Computed values

In experiments on BaMoO4 (I41/a), the highest zone-centre phonon is 892 cm⁻¹ (spontaneous Raman). With r2SCAN, harmonic, we obtain for scheelite-type BaMoO₄ [I4₁/a] (remark: without LO-TO splitting) a maximum zone-center phonon frequency (no LO-TO splitting) of 908 cm^-1.

Measurements on GdNi (Cmcm) find a saturation moment per atom of 3.7 μB (bulk magnetization). With DFT-r2SCAN, we obtain for GdNi [Cmcm] a net spin moment of 3.72 μB/atom.

Calculations on Li₂PbGeS₄ [I4̄2m] with RPBE yield a V/N of 22.4 Å3/atom.

Calculations on stibiocolumbite (NbSbO₄) with RPBE yield a high-frequency dielectric constant ε_∞ of 5.51.

With B3LYP, we obtain for CaGa₂O₄ [Pna2₁] a formation energy of -2.45 eV/atom.

Experimentally, MoSi2 (I4/mmm) has a shear modulus of 162.9 GPa (tetragonal, 298 K, about 95% dense, 5.966 g/cc), a Young's modulus of 440 GPa (at room temperature), a Poisson's ratio of 0.15 (single crystal, ultrasonic pulse echo at room temperature), a C11 of 417 GPa, a C12 of 104.2 GPa and a C13 of 83.8 GPa. With r2SCAN0, we obtain for α-MoSi₂ [I4/mmm] a shear modulus (isotropic average) of 218 GPa, an isotropic Young's modulus of 503 GPa, a ν (polycrystalline) of 0.152, a c11 of 471 GPa, a c12 of 122 GPa and a c13 of 99.6 GPa.

In experiments on NaH (Fm-3m), the formation enthalpy is -56.3 kJ/mol, or -0.292 eV per atom (at 298 K, from a table of selected values). Calculations on B1 NaH with PBE0 yield a formation energy of -0.24 eV/atom.

With SCAN, we obtain for Heusler Pd₂HfIn a V/N of 17.2 Å3/atom.

Calculations on K2Te [Fm-3m] (on the r2SCAN+rVV10 structure) with HSE06 with spin-orbit coupling yield a calculated bandgap energy of 2.77 eV.

With vdW-DF2, we obtain for cristobalite-type BPO₄ [I4̄] a calculated E_g (direct) of 7.20 eV.

Experimentally, TlBr (Pm-3m) has a band gap of 2.68 eV (CsCl type, indirect). Calculations on B2 TlBr (using the r2SCAN-rVV10 relaxed structure) with DFT-HSE06 yield a calculated bandgap energy of 2.46 eV.

In the lab, Tl4CdI6 (P4/mnc) shows a = 9.232, c = 9.601 Å (293 K, diffraction). With revPBE+D3, we obtain for Tl₄CdI₆ [P4/mnc] a lattice parameter a of 9.135 Å and a cell parameter along the c axis of 9.642 Å.

With revPBE, we obtain for CuB2O4 [I-42d] (remark: in its own antiferromagnetic order) a net spin moment of 0.00 μB/atom.

Measurements on HfC (Fm-3m) find a = 4.64 Å (powder, X-ray diffraction). Calculations on rock-salt HfC [Fm-3m] with r2SCANh yield a lattice parameter a of 4.640 Å.

Calculations on NZP-type RbTi₂(PO₄)₃ with PBE+D3 yield a formation energy of -2.58 eV/atom.

In the lab, GdPt (Pnma) shows a net moment of 3.35 μB/atom (at 4.2 K, from the spontaneous magnetisation). With AM05, we obtain for GdPt [Pnma] a net spin moment of 3.56 μB/atom.

Experimentally, FeOCl (Pmmn) has a bulk modulus of 45 GPa (FeOCl type, 6 K, XRD equation of state). With rVV10, under hydrostatic pressure, we obtain for FeOCl [Pmmn] a bulk elastic modulus of 34 GPa.

With optB86b-vdW, we obtain for LaIr₃ [R3̄m] a formation energy of -0.53 eV/atom.

Experimentally, HfZn2 (Fd-3m) has a = 7.32 Å (diffraction). Calculations on C15 HfZn2 [Fd-3m] with AM05 yield a lattice parameter a of 7.226 Å.

Measurements on LaOCl (P4/nmm) find a volume of 19.47 Å³/atom (293 K, diffraction). Calculations on matlockite-type LaOCl with DFT-HSE06 yield a V/N of 19.6 Å3/atom.

In the lab, Er (P63/mmc) shows a shear modulus of 28.3 GPa (CRC handbook value), a Young's modulus of 73.1 GPa (polycrystal, 298 K), a Poisson's ratio of 0.238 (hcp), a C11 of 86.34 GPa (hexagonal, single crystal, 298 K), a C12 of 30.5 GPa (hcp, single crystal, 298 K, adiabatic) and a C13 of 22.22 GPa (hcp, 300 K). With rVV10, we obtain for Er [P6₃/mmc] a shear modulus (isotropic average) of 29.9 GPa, an isotropic Young's modulus of 74.0 GPa, a ν (polycrystalline) of 0.239, a c11 of 87.0 GPa, a c12 of 27.9 GPa and a c13 of 25.6 GPa.

With r2SCANh, we obtain for alunite (KAl₃(SO₄)₂(OH)₆) a Debye temperature of 674 K.

With DFT-r2SCAN, we obtain for lacunar spinel GaV₄S₈ [F4̄3m] a formation energy of -1.14 eV/atom.

In experiments on ZrB2 (P6/mmm), the bulk modulus is 240.1 GPa (single crystal, 300 K, rectangular parallelepiped resonance). Calculations on AlB2-type ZrB₂ [P6/mmm] with vdW-DF-cx yield a bulk elastic modulus of 245 GPa.

Calculations on trigonal Li₂ZrF₆ with DFT-PBE (remark: the highest polar mode's) yield a zone-centre transverse optical phonon frequency of 471 cm^-1.

Calculations on tistarite (Ti₂O₃) with LAK yield a c33 of 266 GPa, a c44 of 97.5 GPa and a c66 of 99.5 GPa.

As measured, NaBrO3 (P213) has a bulk modulus of 29.96 GPa (cubic, single crystal, 298 K, Hill average of single-crystal constants, adiabatic, ultrasonic pulse). With HSE06+D3, we obtain for NaBrO₃ [P2₁3] a bulk elastic modulus of 34 GPa.

Experiment gives Th2Se5 (Pbcn) a volume of 24.07 Å³/atom (diffraction). With vdW-DF2, we obtain for Th₂Se₅ [Pbcn] a V/N of 27.3 Å3/atom.

When AgBr (Fm-3m) is measured, the highest zone-centre phonon is 85 cm⁻¹ (25 K, far-infrared reflection). With rev-vdW-DF2, we obtain for bromargyrite (AgBr) (remark: without LO-TO splitting) a maximum zone-center phonon frequency (no LO-TO splitting) of 85 cm^-1.

With DD-r2SCANH with spin-orbit coupling, we obtain for Bi₃(TeO₆)(BO₃) [P6₃] (single point on the r2SCAN geometry) a calculated E_g (direct) of 4.38 eV.

Experiment gives GaP (F-43m) a zone-centre TO phonon of 367 cm⁻¹ (zincblende, Raman). Calculations on 3C-GaP with optB88-vdW yield a zone-centre transverse optical phonon frequency of 345 cm^-1.

Experimentally, CuSO4 (Pnma) has a formation enthalpy of -769.9 kJ/mol, or -1.33 eV/atom (orthorhombic, 298 K). Calculations on CuSO₄ [Pnma] with revPBE+D3 yield a formation energy of -0.93 eV/atom.